Simulation summary

## LiAlW₂O₈ (P2, monoclinic)
r²SCAN results
atomic volume: 10.2 A^3/atom

## Fe2Hf3Ta2O13 (C2/m)
PBE results
atomic volume: 13.5 A^3/atom

## CeNiAs (P6₃/mmc, hexagonal)
r²SCAN results
atomic volume: 19.6 A^3/atom

## Ti3Ni7B2 (R-3m)
r²SCAN results
atomic volume: 11.1 A^3/atom

## RuVO₂F₆ (P2₁, monoclinic)
r²SCAN+U results
atomic volume: 12.8 A^3/atom

## MnFeGaS₄ (I4̄, tetragonal)
r²SCAN results
atomic volume: 21.4 A^3/atom

## K₂PdCl₅ (P4/mmm, tetragonal), treated as non-magnetic
r²SCAN+rVV10 results
atomic volume: 26.8 A^3/atom

## Mn₈Ir₉Ga₂ (P4mm, tetragonal)
r²SCAN results
atomic volume: 14.2 A^3/atom

## MoReC (P6₃mc, hexagonal)
PBE results
atomic volume: 12.0 A^3/atom

## Gd₂Re₂Be₁₅ (R3̄m, rhombohedral)
r²SCAN results
atomic volume: 11.4 A^3/atom

## Sr₄Mn₃O₉ (Immm, orthorhombic)
r²SCAN+U results
atomic volume: 12.9 A^3/atom

## SrMg₅N₄ (R3m, rhombohedral)
r²SCAN results
atomic volume: 13.5 A^3/atom

## Ag₂Mn₃O₈ (C2/m, monoclinic)
r²SCAN+U results
atomic volume: 11.4 A^3/atom

## TiGa2 (I41/amd)
r²SCAN results
atomic volume: 15.4 A^3/atom

## Li₃ScBr₄Cl₂ (C2, monoclinic)
r²SCAN results
atomic volume: 23.9 A^3/atom

## NSF3 (Pnma)
r²SCAN+D4 results
atomic volume: 14.8 A^3/atom

## Rb2Mo8O25 (C2/m)
r²SCAN+rVV10 results
atomic volume: 14.9 A^3/atom

## NbO₂ (P2₁/c, monoclinic)
r²SCAN+rVV10 results
atomic volume: 10.8 A^3/atom
measured: NbO2 (I41/a): volume 11.72 Å³/atom (diffraction)

## LiNbN₂ (Pmma, orthorhombic)
r²SCAN results
atomic volume: 11.6 A^3/atom

## Rb₂LiIrF₆ (Fm3̄m, cubic)
r²SCAN results
atomic volume: 14.0 A^3/atom

## CuNi₂O₃ (I4/mmm, tetragonal)
r²SCAN results
atomic volume: 9.1 A^3/atom

## NaMn₃O₆ (Cm, monoclinic)
PBE results
atomic volume: 11.3 A^3/atom

## Sr₅Tl₃ (I4/mcm, tetragonal)
r²SCAN results
atomic volume: 39.4 A^3/atom

## ReCl₂ (R3̄m, rhombohedral)
r²SCAN results
atomic volume: 17.8 A^3/atom